Calculated properties

We ran HISS on MoZrGe<sub>4</sub> (Cmmm) (keeping the WMoGe<sub>4</sub> lattice) and found that its electronic DOS in a window of about ±0.2 eV centered on the Fermi energy is 0.264 states/eV per atom. When ZnMoTiHf (P4mm) is calculated with DFT-PBEsol, the electrical resistivity at 300 K is 31.0 μΩ cm. We ran DFT-r2SCAN on Zn<sub>2</sub>AuBa (R-3m) and found that its electronic DOS in a window of about ±0.2 eV centered on the Fermi energy is 0.640 states/eV per atom and its mean Fermi speed is 5.354 10⁵ m/s. When AgBaI<sub>5</sub>Br (P1) is calculated with HSE12s (remark: doubtful: the average over energy may be far from the value at the Fermi level itself, and can even change the other way), the electronic DOS in a window of about ±0.2 eV centered on the Fermi energy is 0.451 states/eV per atom. We ran DFT-PBEsol on AgAuCaBa (F-43m) and found that its cell volume per atom is 27.4 A^3/atom. We ran DFT-HSE06 on AlCu<sub>2</sub>Ba (P6<sub>3</sub>/mmc) and found that its cell volume per atom is 23.6 A^3/atom. When SnSrK<sub>2</sub>S<sub>4</sub> (I-42m) is calculated with SevenNet-0+D3(BJ) (machine-learned potential), the second-order elastic constant C<sub>11</sub> is 46.84 GPa, the second-order elastic constant C<sub>12</sub> is 5.38 GPa, the second-order elastic constant C<sub>13</sub> is 11.83 GPa, the second-order elastic constant C<sub>33</sub> is 67.19 GPa and the second-order elastic constant C<sub>44</sub> is -1.64 GPa. When CrCu5 (Cmmm) is calculated with DFT-HSE06, the enthalpy of formation is 0.07 eV per atom. When pyrite-type GeN<sub>2</sub> is calculated with DFT-PBEsol, the isotropic Poisson ratio (VRH) is 0.155, the speed of sound (longitudinal, polycrystalline) is 9.327 km s⁻¹, the polycrystalline shear wave velocity is 5.958 km s⁻¹ and the θ<sub>D</sub>^el is 952.8 K. When TaRbF<sub>3</sub> (Pm-3m) is calculated with DFT-HSE06 (remark: without LO-TO splitting), the highest Γ-point phonon frequency is 431 cm⁻¹. We ran DFT-r2SCAN on CsNaHgS2 (I-4m2) and found that its cell volume per atom is 28.1 A^3/atom. When rock-salt NbC (Fm-3m) ((110) plane strained biaxially by +1%) is calculated with PET-OMAD-S (machine-learned potential), the strain-induced change in total energy is 3.034 meV atom⁻¹ and the average in-plane stress (tensile positive) is 4.439 GPa. We ran TM on Cu<sub>3</sub>SrO<sub>4</sub> (Cmmm) and found that its net spin moment is 0.00 μ_B/atom. When Zn<sub>2</sub>Hg<sub>2</sub>CdSe<sub>5</sub> (I-4m2) ((001) plane strained biaxially by -1%) is calculated with vdW-DF-cx, the strain-induced change in total energy is 0.779 meV atom⁻¹ and the average in-plane stress (tensile positive) is -0.438 GPa. When CaCs<sub>2</sub>Cl<sub>4</sub> (I4/mmm) is calculated with DFT-r2SCAN, the ε(0) is 7.6. When Sb2Se2Te (R3m) (-3% uniaxial strain along [0001], other dimensions held) is calculated with DFT (LDA) (remark: without LO-TO splitting), the highest Γ-point phonon frequency is 191 cm⁻¹. We ran r2SCAN+D3(BJ) on monoclinic In<sub>2</sub>Ge<sub>2</sub>O<sub>7</sub> ((001) plane strained biaxially by +1.5%) and found that its lowest optical-branch frequency at the BZ center (negative for an imaginary mode) is 33.18 cm⁻¹, its direction-averaged optical dielectric constant is 3.599 and its directionally averaged long-wavelength refractive index is 1.897. We ran AM05+U on CdZn2S3 (I-4m2) and found that its hole effective mass (harmonic mean over directions) is 0.381 m_0. We ran WC on SrGeF6 (Fm-3m) (+2.4% biaxial strain in the (111) plane) and found that its calculated direct gap E<sub>g</sub>,dir is 6.387 eV. We ran TM on MoW<sub>2</sub>HfSi<sub>4</sub> (Pm) and found that its electronic DOS in a window of about ±0.2 eV centered on the Fermi energy is 0.446 states/eV per atom. When Ba<sub>4</sub>Sb<sub>2</sub>O (I4mm) is calculated with DFT-PBEsol, the cell volume per atom is 35.1 A^3/atom. When Ba4Sb2O (I4/mmm) is measured, the volume is 33.55 Å³/atom (diffraction). When Sn2Cd3SSe4 (Imm2) is calculated with DFT-PBEsol (remark: doubtful), the length of lattice vector c is 5.523 angstrom. When AlInCaGe<sub>2</sub> (P3m1) is calculated with DFT-PBEsol, the electrical resistivity at 300 K is 48.0 μΩ cm. We ran DFT-PBEsol on Ga<sub>2</sub>Mo<sub>3</sub>ZrC<sub>2</sub> (P3m1) (remark: without LO-TO splitting) and found that its highest Γ-point phonon frequency is 656 cm⁻¹.